DFT-PBE gives ordered Sn₀.₅Si₀.₅O₂ (C2, no. 5) (on the lattice of GeSiO4) a calculated direct band gap of 2.718 eV.

rev-vdW-DF2 gives GeTi (F4̄3m, no. 216) a calculated direct band gap of 0.227 eV.

DFT-PBE gives monoclinic LaO₄Ta (P2₁/c, no. 14) (-0.5% uniaxial strain along [010]) a calculated direct band gap of 3.556 eV.

hybrid DFT (HSE06) gives HgZnSe2 (P63mc) (on the lattice of HgZnS2) a calculated direct band gap of 0.792 eV.

HSE06@PBE predicts that BaO₆PbZr₂ (Pmm2, no. 25) (+3% biaxial strain in the (001) plane) has a calculated direct band gap of 4.595 eV.

DFT (LDA) gives Al₂LaO₆Y (P4/mmm, no. 123) a calculated direct band gap of 3.070 eV.

revPBE gives BaS₃Zr (P6₃/mmc, no. 194) (on the lattice of BaZrSe3) a calculated direct band gap of 0.287 eV. In experiments on unstrained BaS3Zr (perovskite, Pnma), the band gap is 1.73 eV (direct, UV-Vis and photoluminescence).

DFT-PBEsol gives rock-salt HLi (-1% uniaxial strain along [111]) a calculated direct band gap of 2.747 eV.

HSE06@PBE predicts that ordered Ga₀.₅AlIn₀.₅O₃ (Cm, no. 8) (-1% biaxial strain in the (001) plane) has a calculated direct band gap of 3.933 eV.

GW (G0W0@PBE) gives h-MgO (P6₃/mmc, no. 194) a calculated direct band gap of 5.476 eV. When MgO (magnesia, Fm-3m) is measured, the band gap is 7.8 eV.

HSE03 predicts that Ga₂LaLuO₆ (I4̄2m, no. 121) has a calculated direct band gap of 5.105 eV.

DFT-PBE gives GeN₈Si₂Sn₂Zr (Pm, no. 6) (-4.5% uniaxial strain along [001]) a calculated direct band gap of 1.442 eV.

DFT (r2SCAN) gives La₂O₃ (P6/mmm, no. 191) (+2% biaxial strain in the (0001) plane, other dimensions held) a calculated direct band gap of 2.456 eV. In the lab, La2O3 (C-form, Ia-3) shows an optical gap of 5.6 eV (film, onset of strong absorption, UV absorption edge).

HSE06@PBE gives Al₅GaN₆ (P3m1, no. 156) a calculated direct band gap of 4.585 eV.

DFT (LDA) gives ordered AlAs₀.₅Sb₀.₅ (R3m, no. 160) a calculated direct band gap of 0.260 eV.

DFT-PBE gives GeO₄Zr (P4̄m2, no. 115) a calculated direct band gap of 1.144 eV.

HSE06@PBE predicts that inverse spinel Cd₂O₄Sn (Imma, no. 74) has a calculated direct band gap of 1.808 eV.

HSE06@PBE gives SrHfO3 (Cmcm) a calculated direct band gap of 5.744 eV. When SrHfO3 (Pnma) is measured, the band gap is 6.1 eV (film, spectroscopic ellipsometry).

DFT-PBEsol gives AlH₃O₃ (P2₁2₁2₁, no. 19) (+2% biaxial strain in the (001) plane) a calculated direct band gap of 5.347 eV.

optB86b-vdW+U gives Cd2SSe (R3m) a calculated direct band gap of 0.560 eV.

GW (G0W0@PBE) predicts that ordered Sc₀.₅Al₀.₅N (P3m1, no. 156) (+1.5% uniaxial strain along [0001]) has a calculated direct band gap of 4.386 eV.

DFT-PBE gives ScBN2 (Cm) (+0.8% biaxial strain in the (100) plane) a calculated direct band gap of 0.477 eV.

HSE06@PBE gives La₃O₈Re (Cmcm, no. 63) a calculated direct band gap of 3.445 eV.

DFT-PBEsol predicts that hexagonal Na₃P has a calculated direct band gap of 0.377 eV.